[HSE06] Y-Sc-In compound Y3ScIn4, thin (110)-oriented layer, thickness ≈ 10 Å, Ga substituted for the outermost In: computed band-gap energy = 0.00 eV
[HSEsol] CaCuBi, (110) film, about 9 Å thick, with Mg for the outermost Ca: computed band-gap energy = 0.27 eV
[vdW-DF] AsP (C2/m, monoclinic), two-dimensional structure, 1-layer-thick film: computed band-gap energy = 1.98 eV; vs measured: bulk AsP (alloy, Cmce): band gap 0.23 eV (FTIR absorption)
[HSE06] Sr-Au-Zn compound SrAu2Zn2 (I4/mmm, tetragonal), (1 0 0) surface, 4.2 Å slab: computed band-gap energy = 0.00 eV
[PBEsol+D3] Hg3SeTe2(1 0 0) slab (I-4m2, tetragonal), 9.1 Å slab: computed band-gap energy = 0.65 eV
[HISS+SOC] HfRuPtSi2 (I-4m2), (100) surface, 7.9 Å film: computed band-gap energy = 0.00 eV
[HSE12s] ZB InP: computed band-gap energy = 1.44 eV; vs measured: band gap 1.35 eV (300 K)
[HISS] GdCd3 (P63/mmc): computed band-gap energy = 0.00 eV
[PBEsol] Zr-Ti-Co-Pd compound ZrTiCoPd, thin (110)-oriented layer, ~8 Å thick, indexed on the ordered crystal's axes: computed band-gap energy = 0.00 eV
[PBEsol] Zr-Pd-In compound ZrPd2In (P4/mmm, tetragonal), (1 1 0) surface, 9.6 Å slab: computed band-gap energy = 0.00 eV; vs measured: bulk ZrPd2In (Heusler, Fm-3m): band gap 0 eV (a metal, no gap)
[r2SCAN] Cr-Al compound CrAl4, thin (101)-oriented layer, ~12 Å thick ({215} of the parent tetragonal lattice), outermost Al replaced by Au: computed band-gap energy = 0.00 eV
[r2SCAN] KCuFCl2 (I4/mcm, tetragonal): computed band-gap energy = 0.00 eV
[HSE06] RbSrCl2Br(1 0 0) slab (P4/mbm, tetragonal), 11.4 Å slab: computed band-gap energy = 5.61 eV
[HSE06] titanium ruthenium boride (Ti2RuB2) (P4/mbm, tetragonal), (1 0 0) surface, 8.7 Å slab: computed band-gap energy = 0.00 eV
[HISS] CaRhAsF (P4/nmm, tetragonal): computed band-gap energy = 0.00 eV
[PBEsol+DMFT] Mn-Co-Pt compound Mn6Co5Pt (Immm, orthorhombic), (0 0 1) surface, 6.1 Å slab: computed band-gap energy = 0.00 eV